Computed values

Crystal	Symmetry	Case	Functional	Remark	Result	lab value
hexagonal Hf₂N₂S	P6₃/mmc	-4.5% isotropic strain within the (0001) plane	DFT-PBEsol	-	lattice constant a 3.397 Å; lattice constant c 13.09 Å; density 10.59 g/cm³; mean distance to the nearest neighbour 2.168 Å; shortest distance from S to its first shell of neighbours 2.729 Å; longest distance from S to its first shell of neighbours 3.108 Å	-
Ta3Nb3CN2	P3m1	-2.25% biaxial strain in the (0001) plane, other dimensions held	DFT-PBEsol	-	mean distance to the nearest neighbour 2.137 Å; shortest distance from Ta to its first shell of neighbours 2.127 Å; longest distance from Ta to its first shell of neighbours 2.145 Å	-
monoclinic Ce₂Pt₂CdPb	Cm	+1.5% isotropic strain within the (001) plane	DFT-PBE	-	net moment 0.23 μB/atom	-
beta-tritin tetranitride	P6₃/m	-	DFT-PBE	-	volume 17.4 Å³/atom	-
tetragonal YInF₆	P4/mmm	+0.75% isotropic strain within the (110) plane	r²SCAN+SOC	doubtful	hole mass (harmonic mean over directions) 3.588 m_e	-
HfTiN2	P4/mmm	-	RPBE+SOC	-	density of states within about 0.2 eV of the Fermi level 0.385 states/eV per atom; mean Fermi velocity 7.737 10⁵ m/s	-
cubic NaPb	Pm-3m	-	PET-MAD-S 1.6 (machine-learned potential)	-	energy relative to the P4/mmm structure 1.49 meV/atom	-
In₂PBr	-	atomically thin sheet, biaxially strained in plane by +1.2%	PET-MAD-S 1.6+D3(BJ) (machine-learned potential)	-	energy relative to the unstrained cell 2.337 meV/atom; mean in-plane stress, positive in tension 1.157 N/m	-
hexagonal W₄GaAlC₂	P-6m2	-1% [0001] uniaxial strain	CHGNet 0.3.0 (machine-learned potential)	-	volume 13.4 Å³/atom	-
trigonal InScAl₂N₄	P3m1	+1% isotropic strain within the (10-10) plane	DFT-PBE	-	calculated band gap 1.48 eV	-
B2 CoFe	Pm-3m	at 15 GPa	DFT-PBE	-	net moment 2.23 μB/atom	CoFe (Pm-3m) at ambient pressure: saturation moment per atom 2.4 μB (nearly complete atomic order)
hexagonal Ir₂GaSb	P-6m2	applied [11-20]–[1-100] shear of +1.5%	DFT-PBE	-	mean distance to the nearest neighbour 2.632 Å; shortest distance from Sb to its first shell of neighbours 2.677 Å; longest distance from Sb to its first shell of neighbours 2.682 Å	-
trigonal MgZn₇O₈	P3m1	-	PBE+D3(BJ)	doubtful: it includes the strain energy of another functional's geometry	energy of formation -1.66 eV/atom	-
monoclinic Au₂BiS₃	P2₁/c	-	mBJ	-	hole mass (harmonic mean over directions) 0.973 m_e	-
spinel cadmium selenochromite	-	uniaxial ε_[111] = +2%, ε⊥ = 0	DFT-PBE	-	net moment 0.86 μB/atom	unstrained CdCr2Se4 (Fd-3m): saturation moment per atom 0.8571 μB (powder, SQUID magnetometry at low temperature)
monoclinic Mo₄SSe₇	Cm	-1.6% [010] uniaxial strain	GFN1-xTB (tight binding)	doubtful: it relaxed to a cell whose proportions differ from the given one's by over 8%	volume 19.7 Å³/atom	-
quartz (silicon(IV) oxide)	P3₂21	+3% isotropic strain within the (0001) plane	non-SCC DFTB (tight binding)	-	volume 13.0 Å³/atom	unstrained SiO2 (P3221): volume 12.55 Å³/atom (diffraction)
Cs2SnBr3I3	Fmm2	+0.75% biaxial strain in the (001) plane	LAK	-	calculated smallest direct gap 0.985 eV	unstrained Cs2SnBr3I3 (cubic, Fm-3m): band gap 1.43 eV
calcite-type AlBO3	R-3c	-	GW (G₀W₀@PBE)	-	calculated band gap 8.54 eV	-
trigonal MgCd₂ZnTe₄	P3m1	-	DFT (LDA)	-	calculated band gap 0.99 eV	-
tetragonal CaSe₂	I4/mmm	+2% [001] uniaxial strain	PET-MAD-S 1.6+D3(BJ) (machine-learned potential)	without LO-TO splitting	top optical phonon 246 cm-1	-
orthorhombic vanadium oxymonochloride	Pmmn	-	r²SCAN+D3(BJ)	-	net moment 0.67 μB/atom	-
rhombohedral LiBiSe₂	R-3m	-	PET-OMat-S (machine-learned potential)	-	volume 24.6 Å³/atom	-
hexagonal AlTaC₂	P6₃mc	-	DFT (LDA)	-	hole mass (harmonic mean over directions) 0.695 m_e	-